{"compound": "FeBi2", "space_group": "No. 140", "method": "HSE06", "remark": "doubtful: the result may have an error that comes from the set-up or the analysis", "minimum optical phonon frequency ω_min at the Γ point (imaginary modes negative) [1/cm]": -418.6}
{"compound": "VSi2", "space_group": "Fddd", "system": "on the lattice of TiSi2", "method": "PBEsol", "mean nearest-neighbour distance [Å]": 2.519, "average V-site bond length (10 nearest neighbors) [Å]": 2.659}
{"compound": "AgGaTe2", "space_group": "I-42d", "system": "+1.5% biaxial strain in the (110) plane", "method": "PET-OMat-S (machine-learned potential)", "strain energy [meV atom⁻¹]": 3.150, "direction-averaged in-plane stress σip (positive for tension) [GPa]": 1.041}
{"compound": "RbCa2Cl5", "space_group": "No. 71", "system": "under an applied pressure of 3 GPa", "method": "r²SCAN", "minimum optical phonon frequency ω_min at the Γ point (imaginary modes negative) [1/cm]": 67.50, "average ε∞": 2.888, "zero-frequency electronic refractive index (directional average)": 1.699}
{"compound": "1T-palladium diselenide", "system": "uniaxial [0001] strain of +2%", "experiment": "unstrained PdSe2 (orthorhombic puckered pentagonal layered, Pbca): highest zone-centre phonon = 271.5 cm⁻¹ (300 K, Raman)", "method": "PBEsol", "remark": "without LO-TO splitting", "highest Γ-point phonon frequency [1/cm]": 226}
{"compound": "YWB4", "space_group": "P6/mmm", "method": "PBEsol", "remark": "without LO-TO splitting", "highest Γ-point phonon frequency [1/cm]": 757}
{"compound": "IrAl3", "space_group": "P2/c", "method": "PBEsol", "dimensionless electron–phonon coupling λel-ph": 0.369, "electron mean free path at room temperature [nm]": 8.540}
{"compound": "Na2CaHfTe4", "space_group": "No. 10", "system": "under an applied pressure of 2 GPa", "method": "PBEsol", "remark": "doubtful: the gap is so narrow that the bands may be crossed or inverted", "calculated Eg [eV]": 0.04}
{"compound": "Hf2TaC3", "space_group": "I4/mmm", "method": "PET-OMAD-S (machine-learned potential)", "formation energy per atom [eV atom⁻¹]": -0.94}
{"compound": "tin triphosphide", "space_group": "No. 25", "method": "r²SCAN", "formation energy per atom [eV atom⁻¹]": 0.15}
{"compound": "Ca2Pt3Ag", "space_group": "No. 166", "method": "PBEsol", "minimum optical phonon frequency ω_min at the Γ point (imaginary modes negative) [1/cm]": 61.57, "phonon resistivity ρph perpendicular to c at room temperature [μΩ·cm]": 21.77, "c-axis ρe-ph at room temperature [μΩ·cm]": 20.97, "dimensionless electron–phonon coupling λel-ph": 0.336, "electron mean free path at room temperature [nm]": 7.608}
{"compound": "ZrTaSi2O7", "space_group": "No. 5", "method": "LDA", "remark": "doubtful: it includes the strain energy of another functional's geometry", "formation energy per atom [eV atom⁻¹]": -2.98}